Computed values

Q: What does DFT-HSE06 give for ScGe (space group Pnma)?
A: The electronic DOS in a window of about ±0.4 eV centered on the Fermi energy is 0.363 states/eV per atom.

Task: estimate the optPBE-vdW result for an As atom occupying a S lattice site (site 2 of 3) in Pt4S3Se4Te (space group P1) (1/6 substitution) (remark: doubtful: it includes the strain energy of another functional's geometry).
Answer: substitution energy 0.31 eV

Q: What does DFT (LDA) give for a neutral Ba vacancy in BaSr2S3 (space group P-3m1) (24-atom cell, from the pure elements) (remark: doubtful: it includes the strain energy of another functional's geometry)?
A: The ΔEf is 7.57 eV.

Task: estimate the DFT-PBEsol result for a neutral Fe antisite on the Cu site in Ti2FeRh2CuAl2 (space group P-4m2) (32-atom supercell).
Answer: electronic DOS in a window of about ±0.4 eV centered on the Fermi energy 0.479 states/eV per atom

Q: What does SevenNet-l3i5 (machine-learned potential) give for the neutral In vacancy (site 4 of 4) in In9SnBi2 (space group P4/mmm) (vs. pure elements, 24 atoms/cell) (remark: doubtful: it relaxed to a cell whose proportions differ from the given one's by over 8%)?
A: The ΔEf is 0.22 eV.

Q: What does HLE16 give for a 2D sheet of AlPS4 (space group C2/m) (1-layer)?
A: The conduction band minimum below the vacuum level is 5.21 eV.

Task: estimate the GLLB-SC result for PdPtSn2S8 (space group P-1).
Answer: effective mass of electrons 0.62 m_e

Task: estimate the EAM (force field) result for PtPdNi2 (space group R-3m) (remark: without LO-TO splitting).
Answer: maximum zone-center phonon frequency (no LO-TO splitting) 258 cm^-1

Q: What does HISS give for Ca substituting for Pt in PtTe (space group R-3m) (3.85% Ca)?
A: The electronic DOS in a window of about ±0.4 eV centered on the Fermi energy is 0.369 states/eV per atom.

Task: estimate the DFT-r2SCAN result for an I atom occupying a Se lattice site (site 2 of 3) in SnGeSeTe (space group P3m1) (1/9 substitution).
Answer: a-axis length 4.205 Å, c lattice constant 22.27 Å, average distance from the dopant site to its 6 nearest neighbors 3.242 Å and change in average atomic volume 1.230 %

Q: What does r2SCAN+D3(BJ) give for W4S6TeSe (space group Pm)?
A: The harmonic average of the effective mass of holes over crystal directions is 0.753 m_e, the Hill-averaged shear modulus GH is 39.92 GPa, the VRH-averaged elastic modulus E is 97.41 GPa, the ΔE_mix vs. R3m W2S3Te and R3m W2S3Se is -3.247 meV per atom and the VRH Poisson's ratio is 0.220.

Task: estimate the DFT-PBEsol result for the (001) face of Ca2CdO3 (space group Immm) (20.0 Å slab).
Answer: conduction band minimum below the vacuum level 1.95 eV

Q: What does SCAN give for Mg2ZnNiO4 (space group Cmmm) (remark: not the ground state; doubtful: it includes the strain energy of another functional's geometry)?
A: The E_f is -2.27 eV per atom.

Task: estimate the SevenNet-l3i5 (machine-learned potential) result for a neutral Ru antisite on the Ti site in Ba2TiRuO6 (space group P4/mmm) (vs. pure elements, 40 atoms/cell).
Answer: ΔEf 6.78 eV

Q: What does r2SCAN+rVV10+SOC give for HfTiNi2Cu2Ga2 (space group P-4m2)?
A: The electronic DOS in a window of about ±0.4 eV centered on the Fermi energy is 0.421 states/eV per atom.

Q: What does BLYP give for BaCdCu4O6 (space group C2/m)?
A: The volume is 14.7 Å^3/atom.

Task: estimate the PET-MAD-S 1.6 (machine-learned potential) result for AgCu (space group Cmmm).
Answer: Hill-averaged shear modulus GH 35.21 GPa, VRH-averaged elastic modulus E 95.20 GPa, VRH Poisson's ratio 0.352, vL (polycrystal) 3.955 km s⁻¹, transverse wave speed cT in a polycrystalline solid 1.890 km s⁻¹ and elastic-constant Debye temperature TD 259.9 K

Task: estimate the LAK result for Rb3TaS2Se2 (space group Fmm2).
Answer: harmonic average of the effective mass of holes over crystal directions 1.437 m_e

Q: What does MACE-MPA-0 (machine-learned potential) give for the neutral O vacancy in La2Sc2In2O (space group I4/mmm) (vs. pure elements, 35 atoms/cell)?
A: The ΔEf is 6.49 eV.

Q: What does DFT-r2SCAN give for the (11-20) surface of Zr3NbAl2C2 (space group P3m1) (8.1 Å film)?
A: The work function Φ is 2.97 eV.

Q: What does PBEsol+DMFT give for the (001) face of Mn3CoSi (space group P213) (9.0 Å slab)?
A: The calculated band-gap energy is 0.00 eV.

Q: What does MACE-MPA-0 (machine-learned potential) give for a Mn atom occupying a Co lattice site in SrVCoP2 (space group I-4m2) (1/5 substitution)?
A: The substitution energy is 0.17 eV.

Q: What does DFT-PBEsol give for a neutral Ti vacancy in TiW2 (space group I4/mmm) (27-atom cell)?
A: The electronic DOS in a window of about ±0.4 eV centered on the Fermi energy is 0.982 states/eV per atom.

Task: estimate the LAK result for Sr4Mg4Ga3Sn (space group Pm).
Answer: electronic DOS in a window of about ±0.4 eV centered on the Fermi energy 0.551 states/eV per atom

Task: estimate the DFT-r2SCAN result for the (101) face of CaWO4 (space group I41/a) (4.7 Å slab).
Answer: E_surf 0.59 J m⁻²

In experiments on Fe2Ge3 (P-4c2), a = 5.599, c = 8.953 Å (single crystal, 298 K, single-crystal X-ray diffraction).
Q: What does DFT-r2SCAN give for Fe2Ge3 (space group P-4c2)?
A: The a-axis length is 5.486 Å and the c lattice constant is 8.886 Å.

Q: What does r2SCAN+SOC give for Zr3V2C5 (space group R-3m) (remark: doubtful: the cell's symmetry or starting geometry may have kept it from a lower structure)?
A: The electronic DOS in a window of about ±0.4 eV centered on the Fermi energy is 0.350 states/eV per atom.

Task: estimate the DFT-HSE06 result for a Bi atom occupying a Si lattice site (site 5 of 6) in Ti3VSi8 (space group C2) (1/24 substitution).
Answer: electronic DOS in a window of about ±0.4 eV centered on the Fermi energy 0.305 states/eV per atom

Q: What does DFT-PBEsol give for the (110) face of VIr3In2 (space group P4/mmm) (6.2 Å slab)?
A: The work function Φ is 4.64 eV.

Q: What does DFT-HSE06 give for the (11-20) face of YMnC2 (space group P63/mmc) (5.0 Å slab) (remark: doubtful: the cells may differ in a second way, such as a distortion that only some of them made, so their differences needn't come from the stated change)?
A: The magnetization M is 0.69 μB/atom.

Task: estimate the DFT-r2SCAN result for a Ga atom occupying a Si lattice site (next to 8 Fe and 2 Si) in Fe5Si3 (space group I4/mcm) (1/12 substitution).
Answer: electronic DOS in a window of about ±0.4 eV centered on the Fermi energy 0.553 states/eV per atom, spin polarization P close to the Fermi level -57.25 %, total spin moment per cell 39.69 μB and highest spin magnetic moment among all atomic sites 2.256 μB

Task: estimate the r2SCAN+rVV10 result for the (100) face of Sr2AlBiO6 (space group I4/m) (5.6 Å slab).
Answer: ionization energy 5.30 eV